Simulation summary

At the r2SCAN, intrinsic part, bands filled at 300 K level, Pt3Bi2Sb [Cmcm] shows a spin Hall conductivity σ_SH from the r2SCAN meta-GGA of 424 ħ/e S/cm and an unconventional spin Hall conductivity (r²SCAN, spin polarisation along the spin flow) of 344 ħ/e S/cm.
At the r2SCAN level, the (01-12) surface of ScIr(BO3)2 [R-3] shows a surface formation energy of 1.50 J/m².
According to an independent-particle absorption spectrum (r2SCAN, shifted to HSE06's gap), GeSb4Te6I2 [C222_1] has a long-wavelength birefringence in the independent-particle approximation of 0.700, a polarization anisotropy of the absorption onset of 0.53 eV, a long-wavelength refractive index (IPA) of 4.63, an independent-particle electronic dielectric constant of 21.42, a photovoltaic efficiency limit for an absorber thickness of 50 nm of 11.6 % and a theoretical energy of the absorption threshold above the fundamental gap of 0.14 eV.
According to r2SCAN+rVV10, Sn2GeTe3 [Cmc2_1] (temperature: 300) has a maximum directional lattice thermal conductivity at 300 K from the Boltzmann transport equation with r2SCAN of 1.58 W/m-K, a mean κ_lat at 300 K with no phonon–isotope scattering (r2SCAN phonon BTE) of 1.09 W/m-K, a r2SCAN BTE 4ph share of heat-carrying phonon scattering at T = 300 K of 16.4 %, a κ-weighted median phonon MFP (r2SCAN, BTE, 300 K) of 13.1 nm, a lattice contribution to the thermal conductivity along a at 300 K (Boltzmann transport, r2SCAN functional) of 1.58 W/m-K and a lattice contribution to the thermal conductivity along b at 300 K (Boltzmann transport, r2SCAN meta-GGA) of 0.52 W/m-K.
At the r2SCAN level, Ti5O9 [C2/m] shows a formation enthalpy of -3.23 eV atom⁻¹. When Ti5O9 (P-1) is measured, the formation enthalpy is -4319.5 kJ/mol, or -3.1978 eV/atom (298 K).
At the r2SCAN level, LuTa2N2 [R-3m] shows a magnetization M of 0.00 μB per atom.
At the r2SCAN level, Cs6TlGaSb4 [I222] shows a magnetization M of 0.00 μB per atom.
At the r2SCAN+rVV10 level, Sr3Ag8TiNb3O13 [P4/nmm] shows a volume of 14.2 Å³ per atom.
According to HSE06, on the structure from r2SCAN+rVV10, PtSiS [P213] has a high-frequency dielectric constant (HSE06) of 13.37.
According to HSE06, InS [P6_3/mmc] has a theoretical energy band gap of 1.70 eV. In the lab, InS (orthorhombic, Pnnm) shows a band gap of 2.11 eV (single crystal, 10 K, optical absorption).
According to r2SCAN+rVV10, PtS2 [P6_3mc] has a formation enthalpy of -0.44 eV atom⁻¹. In experiments on PtS2 (P-3m1), the formation enthalpy is -26.64 kcal/mol (298 K).
At the AMSET without the carriers' screening of phonons (r2SCAN's bands fitted to HSE06's, with spin-orbit coupling) level, AgHg2AlTe4 [I-42m] (temperature: 600, bands: hse06, carriers: holes, doping: 19) shows a p-type carrier mobility at 600 K computed with AMSET of 19 cm²/(V s), an AMSET-calculated p-type mobility at 600 K along the axis with the second-highest mobility of 18 cm²/(V s), a fraction of hole scattering due to polar phonons in the pure crystal at 600 K of 95 %, a 1/τ_POP (holes, pure crystal, 600 K) of 154.4 per ps, a μ_h (p = 10¹⁹ cm⁻³, 600 K, AMSET) of 18 cm²/(V s) and a p-type conductivity at p = 10¹⁹ cm⁻³ and 600 K (AMSET) of 28 S/cm.